Computed values

NbWS$_{2}$Se$_{2}$ (space group P3m1), N$_\text{S}$ center (next to 3 Nb), 1 out of 8; PBE+D3(BJ); lattice constant a: 3.271 Å; c-axis lattice parameter: 12.39 Å; average nearest-neighbor distance at the 3-coordinate dopant site: 2.005 Å; atomic volume change ΔΩ/Ω$_{0}$: -0.602 %
InGaAlAs$_{3}$ (space group P3m1), (11$\bar{2}$0) facet, film 6.2 angstroms in thickness; DFT-PBE (remark: doubtful: it includes the strain energy of another functional's geometry); surface energy: 0.56 J/m2
epsilon-tantalum mononitride (space group P$\bar{6}$2m); DFT-PBE; cell volume per atom: 11.5 Å³/atom [observed: volume = 11.34 Å³/atom (diffraction)]
InGaNAs, (11-20) film, about 7 Å thick (on the ordered crystal's own axes), with Sb for the outermost As; DFT-r2SCAN; VBM depth below vacuum: 4.54 eV
ordered InTe$_{0.5}$Se$_{0.5}$, (110)-cut slab, approx. thickness: 9 Å, orientation: {100} (parent cubic basis), substitution: Mn for outermost In; DFT-PBE (remark: doubtful); vacuum work function: 4.27 eV
ordered In$_{0.25}$Al$_{0.75}$N (space group P3m1); DFT-PBEsol; cell volume per atom: 11.6 Å³/atom
ZrWGe$_{2}$Si$_{2}$ (space group Amm2), (010) facet, film 7.1 angstroms in thickness; DFT-PBE; DOS within ~0.2 eV of E$_{F}$: 0.691 states/eV per atom
Ga4TeSeS2, sheet; DFT-PBEsol (remark: doubtful); electron affinity (EA): 4.19 eV
ordered MgGe$_{0.5}$Si$_{0.5}$N$_{2}$ (space group P2$_{1}$), Fe$_\text{Si}$ center, 1 out of 4; DFT-PBE; total spin moment m$_{s}$ of the cell: 4 μB; largest atomic spin magnetic moment: 3.024 μB
ordered MoS$_{0.5}$Se$_{1.5}$ (space group Cm); PBE+D3(BJ); calculated E$_{g}$: 0.71 eV
In$_{2}$Ga$_{5}$P$_{7}$ (space group R3m); DFT-PBE; E$_{f}$: -0.34 eV/atom
TiNiSi (space group P$\bar{6}$2m); WC; DOS within ~0.4 eV of E$_{F}$: 0.605 states/eV per atom
chalcopyrite magnesium germanium arsenide; DFT (LDA); cell volume per atom: 24.0 Å³/atom
Ge$_{2}$Si$_{5}$C (space group I$\bar{4}$); vdW-DF-cx; calculated largest energy gap near the Fermi level: 0.238 eV; calculated energy gap between occupied and unoccupied states: 0.238 eV
TiVSi$_{4}$ (space group P2$_{1}$/m), Mo$_\text{V}$ center, 1 out of 4; DFT-PBE; substitutional energy: 0.48 eV
mackinawite (ferrous sulfide) (space group P4/nmm), freestanding sheet, thickness of 2 layers; DFT (LDA) (remark: doubtful); DOS within ~0.2 eV of E$_{F}$: 0.547 states/eV per atom